Calculated properties

When omeiite (OsAs₂) is calculated with r²SCAN0, the lattice parameter a is 5.379 Å, the b lattice parameter is 6.169 Å and the length of lattice vector c is 3.007 Å. Measurements on it find a = 5.412, b = 6.19, c = 3.013 Å (on the paper's own axes).
When alpha-SnO (space group P4/nmm) is calculated with HSE06, the lattice parameter a is 3.800 Å and the length of lattice vector c is 5.021 Å. In experiments on SnO (P4/nmm), a = 3.804, c = 4.826 Å (tetragonal PbO (B10) type).
We ran LAK on Na2Ti3O7 (space group P21/m) (remark: without LO-TO splitting) and found that its highest Γ-point phonon frequency is 909 1/cm.
When monoclinic potassium hexafluoroyttrate is calculated with GGA-PBEsol, the formation energy is -3.33 eV/atom.